DFT results

1. Si4CGe3 (Amm2), at 9 GPa: r²SCAN longest Si bond length in the first coordination shell 2.304 Å, volume change -7.667 %
2. In4 Te3 (#166): GGA-PBEsol mean atomic volume 30 Å³/atom; vs expt.: In4 Te3 (Pnnm): volume 31.62 Å³/atom (diffraction)
3. ordered Y3HgAl0.5In1.5 (#107): r²SCAN mean atomic volume 26 Å³/atom
4. ordered In0.5Al0.5P (#156): DD-RSH-CAM calculated energy gap 2.2 eV; vs expt.: In0.5Al0.5P (zincblende random alloy, F-43m): smallest direct gap 2.6 eV (film, low-temperature optical absorption)
5. Ga1 O4 Sr2 (#139): AM05 (remark: doubtful: the average over energy may be far from the value at the Fermi level itself, and can even change the other way) mean density of states in a window of roughly ±0.2 eV centred on E_F 1.349 states/eV per atom
6. Ag1 Al2 Co4 Cu1 (#65): HSE lowest ω_opt(Γ) (< 0 if imaginary) 88.63 cm^-1
7. CsNaHgSe2 (I-4m2): GGA-PBEsol average electron effective mass 0.12 m_e
8. As2 Fr2 Ga2 O1 (#12): HSE formation energy -0.8 eV/atom
9. Ba2 Ge1 O4 (#40): GGA-PBEsol mean atomic volume 18 Å³/atom
10. Li1 Se1 Te1 Y1 (#156): PET-MAD-S 1.6 (machine-learned potential) mean atomic volume 28 Å³/atom
11. In1 La1 Se2 (#160): rVV10 mean atomic volume 33 Å³/atom
12. ordered In0.6Al0.4P0.4As0.6 (#160): GFN1-xTB (tight binding) mean atomic volume 25 Å³/atom